DFT results

| Crystal | Space group | Functional | Remark | Result | experimental value |
|---|---|---|---|---|---|
| Föppl-structure LiO | - | GGA-PBE | - | mean electron mass 0.88 electron masses | - |
| tetragonal CaC2 | - | r2SCAN+rVV10 | - | volume 15.8 Å³ per atom | CaC2 (P-1): volume 16.32 Å³/atom (diffraction) |
| NiAs-type PtBi | - | LDA | - | density of states within about 0.2 eV of the Fermi level 0.457 states/eV per atom; mean Fermi velocity 8.997 10⁵ m/s | - |
| CaIn2 | No. 194 | r²SCAN | doubtful | resistivity at 300 K 31.4 μΩ cm | - |